First-principles data

crystal	symmetry	case	theory	remark	result	expt.
trigonal lanthanum yttrium oxide (LaYO3)	P3m1, #156	+4.5% (10-10) biaxial strain	LDA	-	me* 0.98 mₑ	-
monoclinic ZrTaMoSi6	P2, #3	-	PW91	-	mean density of states in a window of roughly ±0.2 eV centred on EF 0.306 states/eV per atom	-
GaAlBi2	P-4m2	on the lattice of GaAlSb2	PBE+D3	-	lowest zone-center optical phonon frequency (negative if imaginary) -61.44 1/cm	-
orthorhombic NdCo3In6	Pmmn, #59	-	PBE	-	lattice parameter a 4.403 Å; b-axis length 7.536 Å; length of lattice vector c 12.25 Å	-
SiO2	Fddd	+3.6% uniaxial strain along [001], other dimensions held	HSE06@PBE	-	computed minimum direct band gap 7.273 eV	unstrained SiO2 (P42/mnm): optical gap = 8.75 eV (single crystal, 290 K, optical absorption threshold)
wurtzite aluminum arsenide	P63mc, #186	+2% (0001) biaxial strain	GW (G₀W₀@PBE)	-	computed E_gap 2.02 eV	unstrained AlAs (phase not stated): band gap = 2.23 eV (4 K, indirect)
orthorhombic NaMnVO4	Pnma, #62	-	r2SCAN	-	magnetic moment 0.00 μB per atom	-
hexagonal WMoN2	P63/mmc, #194	-	PET-OMat-S (machine-learned potential)	-	lowest zone-center optical phonon frequency (negative if imaginary) 76.58 1/cm	-
trigonal CaMg2Bi2	P-3m1, #164	+3% uniaxial deformation along [0001]	r²SCAN+D3(BJ)	-	cell volume per atom 30.2 Å3/atom	unstrained CaMg2Bi2 (P-3m1): volume = 29.57 Å³/atom (173 K, diffraction)
HfCu2Al	P4mm	on the lattice of TiCu2Al	PBE	-	lowest zone-center optical phonon frequency (negative if imaginary) 133.6 1/cm	-
rhombohedral Zr5C2N3	R-3m, #166	-	LDA	-	mean density of states in a window of roughly ±0.2 eV centred on EF 0.256 states/eV per atom	-
CdI2-type hafnium disulfide	-	+2% (0001) biaxial strain	HSE06@PBE	-	computed E_gap 1.87 eV	unstrained HfS2 (P-3m1): band gap = 1.96 eV (indirect)
orthorhombic GaAl2P2Sb	Imm2, #44	-	PBEsol	without LO-TO splitting	maximum zone-center phonon frequency (no LO-TO splitting) 413 1/cm	-
cubic LaOs4Sb12	Im-3, #204	at 4 gigapascals	PBE	doubtful	mean density of states in a window of roughly ±0.4 eV centred on EF 0.317 states/eV per atom	-
B2 VRu	Pm-3m	-	optB88-vdW	-	E_f -0.21 eV/atom	-
orthorhombic SnGeSi4	Imm2, #44	+1.5% (001) biaxial strain, out-of-plane dimension fixed	PET-MAD-S 1.6 (machine-learned potential)	-	strain energy 5.274 meV/atom; mean biaxial stress (tension positive) 2.390 GPa	-